{"formula": "monoclinic MgZnCdS2Se", "sg": "Cc, #9", "xc": "PBEsol", "hole mass (harmonic mean over directions) [m_e]": 0.471, "median energy of the optical transitions [eV]": 5.757, "energy of mixing from Mg2CdS2Se and Zn2CdS2Se in the Cmc21 structure [meV/atom]": 3.277}
{"formula": "rhombohedral CaBiO3", "sg": "R3, #146", "case": "tin at the bismuth position (site 1 of 2), on 1 of 6 sublattice sites", "xc": "PBEsol", "net spin moment of the cell [μB]": 1, "largest spin moment on one atom [μB]": 0.152}
{"formula": "monoclinic GeSe", "sg": "Cm, #8", "xc": "HSE06", "calculated widest gap near the Fermi level [eV]": 1.100, "calculated gap between filled and empty levels [eV]": 1.100, "lab value": "GeSe (Pnma): band gap = 1.0 eV (single crystal, optical absorption)"}
{"formula": "monoclinic Mg3Au2Zn4", "sg": "C2/m, #12", "case": "cadmium at the zinc position (next to 2 Au, 6 Mg and 2 Zn), on 1 of 16 sublattice sites", "xc": "vdW-DF3-opt1", "density of states within about 0.4 eV of the Fermi level [states/eV per atom]": 0.267}
{"formula": "AgInP2Se6", "sg": "P-31c", "case": "sheet, 1 layer", "xc": "mBEEF", "ionization energy [eV]": 5.88}
{"formula": "tetragonal CaPdAl6", "sg": "P4/mmm, #123", "case": "indium at the palladium position, on 1 of 4 sublattice sites", "xc": "optB88-vdW", "density of states within about 0.4 eV of the Fermi level [states/eV per atom]": 0.268}
{"formula": "hexagonal Ta3Zr3GaBi2", "sg": "P-62m, #189", "xc": "MACE-MPA-0 (machine-learned potential)", "shear modulus (Hill average) [GPa]": 49.29, "Young's modulus (Hill average) [GPa]": 129.2, "elastic constant C11 [GPa]": 179.1, "elastic constant C12 [GPa]": 108.3, "elastic constant C13 [GPa]": 83.98, "elastic constant C33 [GPa]": 134.1}
{"formula": "Hf2SnS5Te", "sg": "P3m1", "case": "neutral S vacancy (site 3 of 5), 36-atom cell", "xc": "r²SCAN+D3(BJ)", "density of states within about 0.4 eV of the Fermi level [states/eV per atom]": 0.230}